Computed values

r²SCAN+U gives triclinic gallium titanium ruthenium fluoride Ga7Ti8RuF48 (P-1) a formation energy of -3.23 eV per atom.
QSGW with the vertex gives defect chalcopyrite CdGa2Te4 a QP energy gap at the vertex-corrected QSGW level of 2.38 eV and a lowest direct QP bandgap (QSGW incl. vertex correction) of 2.38 eV.
DFT (r2SCAN) predicts that orthorhombic barium copper telluride BaCu2Te2 (201) (Pnma) has a γ_surf of 0.42 J/m^2.
DFT (r2SCAN) predicts that Ba2Sr2Au3 (Cmcm) has an atomic volume of 35.5 Å3/atom.
DFT (r2SCAN) gives triclinic Cr1 O28 P8 Zr3 (P1) a density ρ of 2.98 g/cm^3, an energy relative to competing phases of 33 meV per atom and a crystal binding energy relative to isolated atoms of 5.86 eV per atom.
hybrid DFT (HSE06) predicts that orthorhombic chromium titanium oxide Cr2TiO5 (Cmcm) has a maximum local magnetic moment of 2.41 μ_B, a saturation magnetic polarisation J_s of 0.00 T and an energy of the lowest non-ferromagnetic order relative to the ferromagnetic state of -1 meV per magnetic atom.
DFT (PBEsol) predicts that tetragonal Cr3 Ge1 N1 (P-42_1m) (remark: the magnetic order is undecided) has a maximum local magnetic moment of 0.40 μ_B, a saturation magnetic polarisation J_s of 0.10 T and an absolute value of the spin polarization at E_F of 15 %.
DFT (r2SCAN) predicts that the (100) surface of KLi2BN2 (I4/mmm) has a γ_surf of 0.65 J/m^2.
r²SCAN, for its lowest face predicts that cubic VMo3 intermetallic (Fm-3m) has a specific surface energy of 3.06 J/m^2 and a work function of 4.59 eV.
DFT (r2SCAN) gives tetragonal zirconium tantalum silicide Zr5TaSi4 (P4/m) a shear modulus μ of 103 GPa and a modulus of elasticity in tension of 251 GPa.
DFT (r2SCAN) predicts that orthorhombic strontium niobium oxide Sr2NbO4 (Cmce) has a maximum local magnetic moment of 0.30 μ_B, a saturation magnetic polarisation J_s of 0.00 T, an absolute value of the spin polarization at E_F of 0.00 % and an energy of the lowest non-ferromagnetic order relative to the ferromagnetic state of -4 meV per magnetic atom.
r²SCAN, against HSE06's band edges gives a H interstitial defect in B-type Dy2O3 (remark: 4f levels left out) a depth of the donor charge transition level from the CBM of 2.27 eV, a deepest defect transition level, from the nearer of the VBM and CBM of 2.27 eV, an acceptor ionization energy of 3.29 eV and a formation energy of H_i⁺ at the VBM relative to H2 gas of -1.56 eV.
DFT (r2SCAN) predicts that orthorhombic scandium cobalt carbide Sc3CoC4 (Immm) has an atomic volume of 11.0 Å3/atom. Experiment gives it a volume of 11.11 Å³/atom (293 K, diffraction).
r²SCAN+U predicts that Sr23Ni24TiO72 (P1) (remark: the magnetic order is undecided) has a total magnetic moment per atom of 0.02 μB/atom.
r²SCAN+rVV10 gives orthorhombic Ba2 Ge1 Se4 (Pnma) a density ρ of 5.17 g/cm^3, an energy relative to competing phases of 30 meV per atom and a crystal binding energy relative to isolated atoms of 4.33 eV per atom.
DFT (r2SCAN) gives the (001) facet of orthorhombic FeNi2 intermetallic (Immm) a γ_surf of 2.59 J/m^2.
r²SCAN+U gives triclinic sodium cobalt oxide Na3CoO3 (P-1) an atomic volume of 13.6 Å3/atom. In experiments on it, the volume is 13.78 Å³/atom (diffraction).
DFT (r2SCAN) predicts that rhombohedral ordered PbTe0.5S0.5 (10-17) (R-3m) has a γ_surf of 0.28 J/m^2.
DFT (r2SCAN) gives rhombohedral Ge1 In1 Te3 (R-3) a total magnetic moment per atom of 0.00 μB/atom.
r²SCAN+D4 predicts that α-Zn3V2O8 has a computed VBM–CBM gap of 3.06 eV. Experimentally, it has a band gap of 2.96 eV (powder, UV-vis absorption edge with integrating sphere).
r²SCAN+rVV10 predicts that the (130) surface of Y6GeS4 (Cmcm) has a γ_surf of 1.00 J/m^2.
DFT (r2SCAN) gives monoclinic Cu2 S2 Si1 Te2 Zn1 (C2) an atomic volume of 22.0 Å3/atom.
DFT (LDA) gives rhombohedral vanadium aluminum carbide V5Al2C3 (R-3m) a spin-fluctuation repulsion μ_s of 0.22.
hybrid DFT (HSE06) predicts that orthorhombic F5 Sb1 Sr1 (Pbcm) has a computed direct band gap of 6.32 eV and a computed E_g^SOC of 6.16 eV.